Calculated properties

Q: What does r2SCAN meta-GGA give for orthorhombic Ni2PtB (Cmcm, No. 63)?
A: The cell volume per atom is 10.4 Å^3/atom.

Task: estimate the r2SCAN meta-GGA result for hexagonal Zr2CAs (P63/mmc, No. 194).
Answer: cell volume per atom 16.5 Å^3/atom

Task: estimate the r2SCAN meta-GGA result for tetragonal ZrTiPd2Cu2In2 (P-4m2, No. 115).
Answer: cell volume per atom 16.4 Å^3/atom

Q: What does r2SCAN meta-GGA give for rhombohedral CdTcF6 (R-3, No. 148)?
A: The cell volume per atom is 14.4 Å^3/atom.

Task: estimate the r²SCAN+rVV10 result for monoclinic Tl2BiScTe4 (P2/m, No. 10).
Answer: cell volume per atom 33.1 Å^3/atom

Task: estimate the r2SCAN meta-GGA result for trigonal La3Y2 (P-3m1, No. 164).
Answer: cell volume per atom 35.9 Å^3/atom

Task: estimate the r2SCAN meta-GGA result for tetragonal Hf4NbGa3 (I4/mcm, No. 140).
Answer: cell volume per atom 18.7 Å^3/atom

Measurements on Tl4Bi2S5 (Pnma) find a volume of 27.10 Å³/atom (diffraction).
Task: estimate the r²SCAN+rVV10 result for orthorhombic Tl4Bi2S5 (Pnma, No. 62).
Answer: cell volume per atom 27.2 Å^3/atom

Task: estimate the r²SCAN+rVV10 result for TlPaBr6 (R-3).
Answer: cell volume per atom 36.5 Å^3/atom

Q: What does r²SCAN+rVV10 give for Sr2InBi5 (I4/mmm)?
A: The cell volume per atom is 31.1 Å^3/atom.

Task: estimate the r2SCAN meta-GGA result for Cu4Au3Zn4 (Immm).
Answer: cell volume per atom 13.9 Å^3/atom

Q: What does r²SCAN+rVV10 give for trigonal Rb2GdTbS4 (P-3m1, No. 164)?
A: The cell volume per atom is 27.3 Å^3/atom.

Q: What does r2SCAN meta-GGA give for Pd4AuIn3 (P4/mmm)?
A: The cell volume per atom is 17.0 Å^3/atom.

Q: What does r²SCAN+U give for cubic Sr4Ta3VO12 (Im-3m, No. 229)?
A: The cell volume per atom is 12.9 Å^3/atom.

Task: estimate the r2SCAN meta-GGA result for monoclinic BaBiZnF7 (P21/c, No. 14).
Answer: cell volume per atom 14.8 Å^3/atom

Q: What does r2SCAN meta-GGA give for tetragonal Tm5Os4Ge10 (P4/mbm, No. 127)?
A: The cell volume per atom is 18.8 Å^3/atom.

Q: What does r²SCAN+rVV10 give for trigonal NbVCSe2 (P3m1, No. 156)?
A: The cell volume per atom is 16.1 Å^3/atom.

Task: estimate the r2SCAN meta-GGA result for tetragonal RuRh6Ga (P4/mmm, No. 123).
Answer: cell volume per atom 13.7 Å^3/atom

Task: estimate the r2SCAN meta-GGA result for tetragonal Ra4Ce3O10 (I4/mmm, No. 139).
Answer: cell volume per atom 18.7 Å^3/atom

Q: What does r2SCAN meta-GGA give for orthorhombic Pd2RhS4 (Imma, No. 74)?
A: The cell volume per atom is 17.7 Å^3/atom.

Task: estimate the r2SCAN meta-GGA result for tetragonal LaSc2Zn3 (P4/mmm, No. 123).
Answer: cell volume per atom 20.8 Å^3/atom

Task: estimate the r2SCAN meta-GGA result for Zr2Ni2Cu2GaAl (P-4m2).
Answer: cell volume per atom 14.4 Å^3/atom

Q: What does r2SCAN meta-GGA give for hexagonal LaYPd4Ge2 (P-6m2, No. 187)?
A: The cell volume per atom is 19.6 Å^3/atom.

Q: What does r2SCAN meta-GGA give for orthorhombic YSc4S6 (Cmcm, No. 63)?
A: The cell volume per atom is 19.2 Å^3/atom.